Simulation summary

HfSi3O8 (space group C2/m) by DFT-PBEsol -> computed band gap 3.3 eV
manganous sulfide (space group Fm-3m, no. 225) by DFT (LDA) (remark: without LO-TO splitting) -> highest zone-center phonon frequency 277 cm⁻¹ [expt.: MnS (rock salt, Fm-3m): highest zone-centre phonon 185 cm⁻¹ (infrared reflectance)]
Ni<sub>8</sub>GeSi<sub>3</sub> (space group Imm2, no. 44), under 6 GPa by DFT-PBEsol -> longest distance from Ni to its first shell of neighbours 2.598 Å, change in volume -2.557 %
Al<sub>2</sub>SeS (space group P-3m1, no. 164) by HSE06@PBE -> computed band gap 2.0 eV
CsAg3O2 (space group P-3m1), +1.6% biaxial strain in the (0001) plane, other dimensions held by HSE06@PBE -> computed smallest direct gap 2.647 eV
Mo<sub>2</sub>O<sub>3</sub>S<sub>3</sub> (space group C2/m, no. 12), under 2.5 GPa by CHGNet 0.3.0 (machine-learned potential) -> volume 19 Å³ per atom
palladium diphosphide (space group C2/c, no. 15) by DFT-PBE -> volume 17 Å³ per atom
CdI2-type platinum(IV) selenide by PBE+D3(BJ) -> volume 20 Å³ per atom [expt.: volume 20.18 Å³/atom (diffraction)]
ZnBeSeTe (space group P3m1, no. 156), under biaxial strain of +3% in the (0001) plane by GLLB-SC -> mean electron effective mass 0.28 electron masses
tin germanide (SnGe) (space group P6<sub>3</sub>/mmc, no. 194) by PET-MAD-S 1.6 (machine-learned potential) -> volume 25 Å³ per atom
ZrTiCN (space group R3m, no. 160) by rev-vdW-DF2 -> density of states within about 0.2 eV of the Fermi level 0.311 states/eV per atom, mean Fermi velocity 6.505 10⁵ m/s
calcium magnesium chloride (CaMgCl<sub>4</sub>) (space group P-3m1, no. 164) by r2SCAN+rVV10 -> computed band gap 5.5 eV